formula & space group & system & theory & remark & volume per atom [Å³ per atom] & experiment \\
\hline
rhombohedral ZnCd$_{3}$STe$_{3}$ & R3m, rhombohedral & +1.5% biaxial strain in the (11-20) plane & Stillinger-Weber (force field) & - & 30.6 & - \\
rhombohedral InTlS$_{2}$ & R3m, rhombohedral & - & SCAN & - & 24.0 & InTlS2 (P63/mmc): volume 23.63 Å³/atom (diffraction) \\
trigonal PtZrS$_{3}$Te & P3m1, trigonal & - & r2SCAN+D3(BJ) & - & 22.9 & - \\
tetragonal ScCaSe$_{2}$ & P4/mmm, tetragonal & - & SG4 & - & 22.0 & - \\
tetragonal PtTa$_{7}$ & I4/mmm, tetragonal & - & DFT-r2SCAN & - & 17.5 & - \\
trigonal Ga$_{2}$Pd$_{2}$Sc & P$\bar{3}$m1, trigonal & - & DFT-r2SCAN & - & 17.5 & - \\
HgO & R3m & - & DFT-PBEsol & - & 17.5 & HgO (Imm2): volume 16.13 Å³/atom (diffraction) \\
tetragonal GaZn$_{2}$Cu & P4/mmm, tetragonal & - & HISS & - & 14.6 & - \\
tetragonal AuTiSi$_{2}$ & P4/mmm, tetragonal & - & SevenNet-0 (machine-learned potential) & doubtful: it relaxed to a cell whose proportions differ from the given one's by over 8% & 15.6 & - \\
cubic CoTe$_{2}$ & Pa$\bar{3}$, cubic & - & DFT-PBEsol & - & 19.9 & CoTe2 (Pnnm): volume 21.60 Å³/atom (diffraction) \\
rhombohedral BaCO$_{3}$ & R3m, rhombohedral & +0.5% biaxial strain in the (0001) plane & DFT-HSE06 & - & 15.3 & unstrained BaCO3 (Pnma): volume 15.22 Å³/atom (diffraction) \\
rhombohedral TlCsO$_{2}$ & R$\bar{3}$m, rhombohedral & -2.25% biaxial strain in the (0001) plane & DFT-r2SCAN & - & 17.7 & - \\